First-principles data

Calculations on Hf2TiGe2 in P4/mbm with r²SCAN yield a cell volume per atom of 17.9 A^3/atom.

Calculations on kesterite CZTSe in I$\bar{4}$, No. 82 with r²SCAN yield a cell volume per atom of 23.1 A^3/atom. Experiment gives Cu2ZnSnSe4 (I-42m) a volume of 22.93 Å³/atom (diffraction).